{"formula": "rock-salt RbBr", "sg": "Fm-3m", "observed": "a = 6.877 Å (diffraction)", "xc": "DFT-PBEsol", "lattice constant a [Å]": 6.814}
{"formula": "Si2GeO6", "sg": "C2", "xc": "DFT-PBEsol", "lattice constant a [Å]": 8.665, "lattice constant b [Å]": 4.932, "lattice constant c [Å]": 5.511}
{"formula": "ordered Al0.25Ga0.75Te0.5Se0.5", "case": "atomically thin sheet", "xc": "DFT-PBEsol", "mean distance to the nearest neighbour [Å]": 2.508, "height between the outermost atoms [Å]": 4.943, "lattice constant a [Å]": 3.905, "lattice constant b [Å]": 6.756, "mean distance from Al to its 4 nearest neighbours [Å]": 2.583, "mean distance from Ga to its 4 nearest neighbours [Å]": 2.527}
{"formula": "ordered Cs0.5K0.5Na4Ba", "sg": "P3m1", "xc": "PET-MAD-S 1.6 (machine-learned potential)", "transverse speed of sound in a polycrystal [km/s]": 1.377, "elastic Debye temperature [K]": 124.5}
{"formula": "WS2", "case": "sheet", "xc": "DFT-PBEsol", "electron affinity [eV]": 3.8}
{"formula": "HfZr2N3", "sg": "Immm", "case": "C substituting for N (site 1 of 2), 16.7% C", "xc": "DFT-PBEsol", "remark": "doubtful: the k-mesh, or the interpolation on it, may be too coarse", "density of states within about 0.4 eV of the Fermi level [states/eV per atom]": 0.279}
{"formula": "AlGa2P3", "sg": "I-4m2", "case": "(100) surface, 7.7 Å thin film", "xc": "HSE06@PBE", "ionization potential [eV]": 6.0}
{"formula": "K3NaAu8", "sg": "P3m1", "xc": "PBE+D3", "density of states within about 0.4 eV of the Fermi level [states/eV per atom]": 0.239}
{"formula": "W2C", "sg": "P-31m", "case": "Ti substituting for W, 5.56% Ti", "xc": "DFT-r2SCAN", "density of states within about 0.4 eV of the Fermi level [states/eV per atom]": 0.483}
{"formula": "Al5InP2As3Sb", "sg": "Cm", "xc": "B3LYP", "theoretical band gap [eV]": 2.2}
{"formula": "Pb3SnSe2Te2", "sg": "C2/m", "xc": "DFT-PBEsol", "theoretical band gap [eV]": 0.1}
{"formula": "Mg3Zn5O8", "sg": "Imm2", "case": "neutral Zn-on-Mg antisite (site 2 of 3), 32-atom cell, from the pure elements", "xc": "DFT (LDA)", "remark": "doubtful: it includes the strain energy of another functional's geometry", "formation energy [eV]": 2.5}